Computed values

r2SCAN meta-GGA predicts that the (100) surface of K2Zn6O7 in P42/mnm has an ionization potential (IP) of 5.1 eV.
As measured, GaP (F-43m) has a bulk modulus of 88.7 GPa. r2SCAN meta-GGA predicts that gallium(III) phosphide has a compression modulus of 88 GPa.
r2SCAN meta-GGA predicts that the (010) LaPtAu₂ surface in C2/c has a surface energy of 0.9 J/m^2.
AMSET without the carriers' screening of phonons (r²SCAN's bands fitted to HSE06's, with spin-orbit coupling) gives HgCd₂Te₃ in Cmc2₁ a fraction of electron scattering due to polar phonons in the pure crystal at 600 K of 96 %, an AMSET n-type PF_best/PF_worst at 600 K and the optimal doping for the best axis of 1.2, an AMSET power factor at 600 K and optimal electron doping along the most favourable axis of 4.4 μW/(cm K²), a σ (AMSET, n_e = 10¹⁹ cm⁻³, T = 600 K) of 361 S/cm and a μ_n from AMSET at 600 K and 10¹⁹ electrons/cm³ of 225 cm² V⁻¹ s⁻¹.
r2SCAN meta-GGA gives YAlGe in Cmcm a mass density of 5.15 g/cm^3, a signed distance to the hull of all other phases (positive above) of -28 meV/atom, an E_coh of 4.59 eV per atom and a total density of states (TDOS) at E_F of 0.26 per eV per atom.
r²SCANh gives Cu8SiS6 in Pmn21 a magnetic moment of 0.0 μ_B/atom.
r2SCAN meta-GGA gives the (111) Hf₂TcIr surface in Fm3̄m a workfunction of 3.6 eV.
r²SCAN+rVV10 predicts that CsTeSe₃ in P2₁/c has a volume of 34 Å^3/atom.
r2SCAN meta-GGA predicts that Ba₈In₈O₁₉ in Cm has a modulus of elasticity in shear of 42 GPa and a modulus of elasticity in tension of 109 GPa.
HSE06 hybrid DFT predicts that Bi₂Mg₄O₉ in P3̄c1 has a theoretical band-gap energy of 3.0 eV.
r2SCAN meta-GGA predicts that the (111) ErNiRh₂B surface in P4/mmm (no spin) has a workfunction of 4.5 eV.
r²SCAN+rVV10 gives Ca₃PbSe₄ in Pm3̄m a compression modulus of 54 GPa.
r²SCAN+U predicts that GeV₃O₉ in P4/ncc has an E_form of -2.2 eV per atom.
Boltzmann equation in r²SCAN gives Cu₂MgSiSeS₃ in Cm a proportion of the phonon thermal conductivity due to interband tunnelling at 300 K in r2SCAN of 2.54 %, a lattice thermal conductivity anisotropy ratio κ_max/κ_min at 300 K (BTE, r2SCAN) of 1.18, a minimum principal component of κ_ph(300 K) from the BTE at the r²SCAN level of 4.77 W m-1 K-1, a r2SCAN average phonon linewidth-to-frequency ratio at 300 K of 2.7 % and an average lattice thermal conductivity at 300 K from the Boltzmann transport equation with r2SCAN of 5.34 W m-1 K-1.
G0W0 from r²SCAN predicts that MoPt in P4/mmm has a hot-electron lifetime at 2 eV (G0W0) of 5.6 fs, a G0W0 electron inelastic mean free path at 2 eV of 2.59 nm, a G0W0 electron inelastic mean free path at 5 eV of 1.3 nm, a G0W0 quasiparticle lifetime of holes 2 eV below the Fermi level of 8.9 fs and a G0W0 hole inelastic mean free path at 2 eV of 4.7 nm.
HSE06 hybrid DFT predicts that AgIn₂SbTe₂ in I4̄m2 has a lattice thermal conductivity along the a axis at 300 K from the Boltzmann transport equation with HSE06 of 3.59 W m-1 K-1, a phononic thermal conductivity κ_ph parallel to the crystallographic b axis at 300 K from the BTE at the HSE06 level of 3.59 W m-1 K-1, a lattice thermal conductivity along the c axis at 300 K (BTE, HSE06) of 2.14 W m-1 K-1, a κ-weighted median phonon MFP (HSE06, BTE, 300 K) of 82.8 nm, an average lattice thermal conductivity without isotope scattering at 300 K from the Boltzmann transport equation using HSE06 of 3.12 W m-1 K-1 and a four-phonon scattering fraction for heat-carrying phonons at 300 K (BTE, HSE06) of 23.8 %.
r2SCAN meta-GGA predicts that the (101̄0) Rb₂IrN₂ surface in P3̄m1 has a workfunction of 1.7 eV.
r²SCAN+rVV10 gives the (100) TbScTe surface in P4/nmm a workfunction of 3.3 eV.
r2SCAN meta-GGA gives HfTi₄Bi₄ in I4/m a compression modulus of 54 GPa.
r2SCAN meta-GGA predicts that Na₅UO₅ in C2/m has a modulus of elasticity in shear of 38 GPa and a modulus of elasticity in tension of 95 GPa.
r²SCAN, from the optical spectrum gives TiNb₂C in Cmmm an intraband plasma frequency of 3.71 eV.
Boltzmann equation in the hybrid HSE06, with K's mass set to 1 gives KPt₄O₈ in C2/m (temperature: 300, mass of: K, mass: 1.0) (remark: without scattering by spins) an average lattice thermal conductivity at 300 K from the Boltzmann transport equation (HSE06, mass of one element changed) of 58.83 W m-1 K-1, a largest principal value of the HSE06 BTE lattice thermal conductivity tensor at 300 K after mass substitution on one element of 98.99 W m-1 K-1, a smallest eigenvalue of κ_lat (HSE06, phonon BTE, T = 300 K, one element's mass altered) of 1.19 W m-1 K-1, a lattice thermal conductivity anisotropy ratio κ_max/κ_min at 300 K (BTE, HSE06, one element's mass changed) of 83.41, a directionally averaged lattice thermal conductivity of the isotopically pure crystal at 300 K from the Boltzmann transport equation using HSE06, with an altered atomic mass for one element of 59.78 W m-1 K-1 and an a-axis lattice thermal conductivity at 300 K (BTE, HSE06, atomic mass of one element modified) of 98.80 W m-1 K-1.
r2SCAN meta-GGA predicts that La₃As₂Te in C2/m has a volume of 31 Å^3/atom.
Experiment gives Pd2Si (P-62m) a work function of 5.1 eV (approximate mid-value of reported values). r2SCAN meta-GGA predicts that the (213) surface of Pd2Si in I4/mmm has a workfunction of 4.7 eV.